| formula | space group | system | theory | remark | result | measured |
|---|---|---|---|---|---|---|
| Chevrel phase Mo<sub>6</sub>CaS<sub>8</sub> | - | +1.6% axial strain in the [0001] direction | PBEsol | - | lattice parameter a 8.997 Å; lattice parameter c 11.47 Å; crystal density 5.404 g/cm3; mean distance to the closest neighbouring atom 2.429 Å; shortest Mo–neighbor distance in the first coordination shell 2.389 Å; maximum first-shell bond length around molybdenum 2.757 Å | unstrained Mo6CaS8 (rhombohedral, R-3): a = 9.19, c = 11.29 Å (hexagonal axes) |
| CuH (copper hydride) | P6<sub>3</sub>mc | (10-10) biaxial strain, ε = +2% | LDA | - | strain energy 2.720 meV/atom; average of the two in-plane principal stresses (tension taken as positive) 2.978 GPa | - |
| quaternary Heusler MnFeCoSi | - | - | LDA | - | DOS within ~0.2 eV of E<sub>F</sub> 1.028 states/eV per atom; average electron speed at the Fermi level 1.527 10⁵ m/s; spin polarization around the Fermi energy 35.73 %; largest local spin magnetic moment μ<sub>spin</sub> 2.222 Bohr magnetons | ordered moment 2.22 μB (polycrystal, for Mn, 295 K, XMCD sum rules) |
| HfSiO4 | I41/amd | - | PBEsol | - | lowest zone-centre optic mode frequency (negative when imaginary) 135.6 cm⁻¹; average ε<sub>∞</sub> 3.969; polarization-averaged long-wavelength refractive index 1.992; Δn (n<sub>e</sub> − n<sub>o</sub>) 0.058 | HfSiO4 (phase not stated): electronic permittivity 3.8 |
| sodium tantalum bismuth oxide Na<sub>2</sub>TaBiO<sub>6</sub> | P4/mmm | -2% axial strain in the [100] direction | PBE | - | calculated VBM–CBM gap 0.00 eV | - |
| FeSc2NaO6 | #148 | - | r2SCAN | - | crystal density 3.845 g/cm3; mean distance to the closest neighbouring atom 1.940 Å; lattice parameter a 5.448 Å; lattice parameter c 13.35 Å; average Sc-site bond length (3 nearest neighbors) 2.058 Å | - |
| α-cristobalite-like CO2 | P41212 | - | HSE06@PBE | - | calculated VBM–CBM gap 8.97 eV | - |
| iron cobalt nickel phosphide Fe<sub>3</sub>CoNi<sub>2</sub>P<sub>3</sub> | Amm2 | - | PBE | - | magnetization M 0.52 μ_B/atom | - |
| ordered InAs<sub>0.5</sub>P<sub>0.5</sub> | P-4m2 | - | revPBE | - | calculated VBM–CBM gap 0.00 eV | - |
| AlNbAs<sub>2</sub>I<sub>2</sub> | - | isolated sheet | HSE06@PBE | doubtful | E<sub>vac</sub> − E<sub>VBM</sub> 5.97 eV | - |
| ordered Sc<sub>0.5</sub>Al<sub>0.5</sub>N | P3m1 | under 3 GPa | PBE | - | static ε<sub>r</sub> 11.6 | - |
| zirconium tungsten nitride ZrW<sub>4</sub>N<sub>5</sub> | I4/m | - | WC | doubtful | DOS within ~0.2 eV of E<sub>F</sub> 0.362 states/eV per atom | - |
| wurtzite cadmium sulfide | P6<sub>3</sub>mc | under 4 GPa | PBE | without LO-TO splitting | highest-frequency Γ mode without LO–TO splitting 308 cm⁻¹ | CdS (F-43m): highest zone-centre phonon 246 cm⁻¹ (film, 4.1 nm, 100 K, in situ resonant Raman) |
| Fe-Pt compound Fe<sub>3</sub>Pt | P4/mmm | fixed Fe<sub>3</sub>Co cell | PBEsol | - | mean distance to the closest neighbouring atom 2.425 Å; average Pt-site bond length (8 nearest neighbors) 2.425 Å | - |
| TiAsCl | P3m1 | - | r2SCAN+rVV10 | - | calculated VBM–CBM gap 0.97 eV | - |
| Au-Ga compound AuGa<sub>2</sub> | I4/mcm | - | PBEsol | - | DOS within ~0.2 eV of E<sub>F</sub> 0.323 states/eV per atom | - |
| Be-Fe-Ni compound BeFeNi<sub>2</sub> | P4/mmm | (001) biaxial strain, ε = +0.75% | optB88-vdW | - | magnetization M 0.80 μ_B/atom | - |
| IrSe<sub>2</sub> (iridium diselenide) | P4<sub>2</sub>/mnm | - | PET-MAD-S 1.6 (machine-learned potential) | - | volume per atom 20.5 A^3/atom | IrSe2 (Pnma): volume 19.35 Å³/atom (diffraction) |
| ordered Ta<sub>0.5</sub>Nb<sub>0.5</sub> | Cmmm | - | r2SCAN | - | B<sub>0</sub> 188 GPa | - |
| Al3Zn | Pm-3m | - | SevenNet-l3i5 (machine-learned potential) | without LO-TO splitting | highest-frequency Γ mode without LO–TO splitting 253 cm⁻¹ | - |
| ordered Sn<sub>0.75</sub>Ge<sub>0.25</sub>O | P2<sub>1</sub> | ε<sub>biax</sub> = -3% in the (010) plane, all other strains zero | rev-vdW-DF2 | - | mean distance to the closest neighbouring atom 2.040 Å; shortest Ge–neighbor distance in the first coordination shell 1.925 Å; maximum first-shell bond length around germanium 1.958 Å | - |
| MoSTe | - | isolated sheet, +3% in-plane biaxial strain | PET-MAD-S 1.6 (machine-learned potential) | - | lowest zone-centre optic mode frequency (negative when imaginary) 155.4 cm⁻¹ | - |
| TiSi2-type RuAl<sub>2</sub> | - | -1% axial strain in the [100] direction | r2SCAN | - | strain energy 1.519 meV/atom; applied uniaxial stress (σ > 0 for tension) -3.450 GPa | - |
| MgTa2O6 | P42/mnm | +1.2% uniaxial strain along [001] | PBEsol | - | lattice parameter a 4.712 Å; lattice parameter c 9.291 Å; crystal density 7.764 g/cm3; mean distance to the closest neighbouring atom 1.996 Å; shortest Ta–neighbor distance in the first coordination shell 1.981 Å; maximum first-shell bond length around tantalum 2.003 Å | unstrained MgTa2O6 (trirutile, P42/mnm): a = 4.713, c = 9.187 Å |